YSc2Sn (Cmcm) by DFT-r2SCAN => elastic constant C44 47.4 GPa, elastic constant C55 64.0 GPa, elastic constant C66 43.8 GPa
Y2Mg3Pt4 (P2_1/c) by DFT-r2SCAN => d_NN(Mg–Pt) 2.66 Å, d_NN(Y–Pt) 2.84 Å
Hf3NiCu2 (Cmmm) by DFT-r2SCAN => DOS at E_F with SOC 1.03 per eV per atom, spin-orbit-corrected cohesive energy E_coh 5.26 eV atom⁻¹
PdZn2Al (P4/mmm) by DFT-r2SCAN => DOS(E_F) 0.21 per eV per atom
CdAl4As4Se (R3m) by DFT-r2SCAN => electron DOS effective mass 0.87 m₀, conduction-band effective DOS at 300 K 2e+19 cm^-3, gap to the next-higher conduction band 0.44 eV, effective mass of a hole (m*_h) 0.74 m₀, hole density-of-states effective mass 1.6 m₀, hole effective density of states (Nv) at 300 K 5e+19 cm^-3
Cs3Tm(PO4)2 (P-3m1) by DFT-r2SCAN => O 2p electron count per atom (filled states) 5.1, barycentre of the filled part of the O 2p band referenced to the valence band edge E_v -2.28 eV
Ca3Cu4Al4 (I-43m) by DFT-r2SCAN => Ca 3d partial density of states at the Fermi level per eV per Ca atom 0.93, Cu 3d partial density of states at the Fermi level per eV per Cu atom 0.10, Al 3p partial density of states at the Fermi level per eV per Al atom 0.69
Sc2FeNiGa4 (Amm2) by DFT-r2SCAN => zz component of the Fe electric-field-gradient tensor in its principal axis system 4.03 ×10²¹ V/m², Fe quadrupolar asymmetry parameter η_Q 0.12, zz component of the Ni electric-field-gradient tensor in its principal axis system 3.44 ×10²¹ V/m², Ni quadrupolar asymmetry parameter η_Q 0.37, absolute value of the nuclear quadrupole coupling constant of nickel 13.5 MHz, frequency of the uppermost Ni NQR line 6.88 MHz
FeRuAl2 (P2/m) by DFT-r2SCAN => d_NN(Ru–Al) 2.49 Å, shortest Fe–Fe distance 2.50 Å
GdNbO4 (C2/c) by DFT-r2SCAN => incompressibility 143 GPa; vs experiment: bulk modulus 164 GPa (powder, high-pressure X-ray diffraction)
Tl2YAcS4 (P2/m) by r2SCAN with spin–orbit coupling => energy separation of the spin-split valence bands 0.00 meV, VB spin-splitting coefficient α 0.00 eV Å, spin-splitting energy ΔE (CB) 0.00 meV, CB spin-splitting coefficient α 0.00 eV Å
LaCuSn3 (Cmmm) by DFT-r2SCAN => DOS(E_F) 0.34 per eV per atom